DFT results

* Rb2SeCl6 (space group Fm-3m, #225): TM cell volume per atom 26.8 Å^3/atom; vs measured: volume = 27.59 Å³/atom (diffraction)